## vacancy-ordered double perovskite Cs2PtCl6, -1.5% biaxial strain in the (001) plane
WC results
calculated band gap Eg: 1.9 eV
experiment: unstrained Cs2PtCl6 (Fm-3m): optical gap = 2.16 eV (powder)

## YSc2N3 (P4/mmm, no. 123), -1.5% biaxial strain in the (100) plane
LDA results
calculated band gap Eg: 0.0 eV

## TiGeO4 (Cmmm, no. 65), on the lattice of SnGeO4
LAK results
calculated band gap Eg: 1.5 eV

## WVO4 (I-4m2)
optB88-vdW results
calculated band gap Eg: 0.0 eV

## cinnabar-type HgTe
HSE06 results
calculated band gap Eg: 0.7 eV
experiment: HgTe (zincblende, F-43m): band gap = 0.0 eV (298 K, zero-gap, direct)

## B1 BaSe, +0.75% biaxial strain in the (001) plane
GGA-PBE results
calculated band gap Eg: 2.0 eV
experiment: unstrained BaSe (Fm-3m): band gap = 3.7 eV

## Al3PAsSb (P3m1, no. 156)
revTPSS results
calculated band gap Eg: 0.5 eV

## Tl2NCl (Pmn21), on the lattice of In2NCl
HSE06@PBE results
remark: doubtful: the step to a band edge, which was taken from another method's bands, may not hold here
calculated band gap Eg: 1.0 eV